Compound  Space group  System  Method  Result  experiment
rock-salt lead monotelluride  Fm-3m, No. 225  +2.4% uniaxial strain along [111]  SevenNet-0 (machine-learned potential)  frequency of the lowest Γ-point optical mode (negative values denote imaginary frequencies) 42.18 1/cm  -
SnGe6C  Pm, No. 6  -  SOGGA11  average DOS within approximately ±0.4 eV of the Fermi level 0.212 states/eV per atom  -
ε-NiIn  P6/mmm  -  HSE06  V/N 17.1 Å3/atom  -
Zr2Co2NiPd  C2/m  -  PBEsol  elastic-constant Debye temperature TD 431.1 K  -
D022 TaPd3  I4/mmm  +2.4% uniaxial strain along [100]  EAM (force field)  frequency of the lowest Γ-point optical mode (negative values denote imaginary frequencies) 90.13 1/cm  -
TiGe  P4/mmm, No. 123  -  MS2  computed Eg 0.00 eV  -
InAl2BP4  Amm2, No. 38  -  PET-MAD-S 1.6 (machine-learned potential)  direction-averaged lattice contribution to the thermal conductivity at 300 K 17.28 W/m·K; average κL at 300 K (isotopically pure) 17.36 W/m·K  -
AlBNP  Pmc2_1, No. 26  +2% biaxial strain in the (001) plane  PBEsol on HSE06 bands + spin-orbit coupling  directionally averaged electron mobility at 300 K 151.3 cm² V⁻¹ s⁻¹; average electron mobility in the strained plane at 300 K 188.8 cm² V⁻¹ s⁻¹; electron mobility μ⊥ (perpendicular to the strained plane, T = 300 K) 76.31 cm² V⁻¹ s⁻¹; isotropically averaged hole mobility (T = 300 K) 155.7 cm² V⁻¹ s⁻¹; μh (strain-plane average, 300 K) 191.2 cm² V⁻¹ s⁻¹; out-of-plane hole mobility at 300 K (normal to the strain plane) 84.72 cm² V⁻¹ s⁻¹  -
Au  Fm-3m  +0.75% uniaxial strain along [111]  EAM (force field)  V/N 17.0 Å3/atom  unstrained Au (Fm-3m): volume = 16.88 Å³/atom (293 K, diffraction)
HfZn3  Pm-3m, No. 221  -  LDA  frequency of the lowest Γ-point optical mode (negative values denote imaginary frequencies) 110.6 1/cm  -
Z-phase NbCrN  -  +2% uniaxial strain along [001]  LDA  average DOS within approximately ±0.2 eV of the Fermi level 0.361 states/eV per atom; strain-induced change in total energy 6.437 meV atom⁻¹; uniaxial tensile stress (negative in compression) 9.682 GPa  -
ordered Na0.5Li1.5S  P-4m2, No. 115  -  DD-r2SCANH  computed smallest direct gap 5.498 eV  -
In2Ga3BAs6  Pmm2, No. 25  -  vdW-DF3-opt2  ΔEf -0.08 eV per atom  -
HgBe3S2Se2  Pmm2, No. 25  -  PET-OMat-S (machine-learned potential)  K0 71 GPa  -
Hf4AgSnN2  P-6m2, No. 187  -  r²SCAN  crystal density 12.33 g/cm³; mean nearest-neighbour distance 2.431 Å; unit-cell parameter a 3.236 Å; lattice parameter c 14.38 Å; mean distance between the silver site and the 12 closest atoms 3.105 Å  -
HfZrV2Si2  I4mm, No. 107  -  MS0  average DOS within approximately ±0.2 eV of the Fermi level 0.507 states/eV per atom  -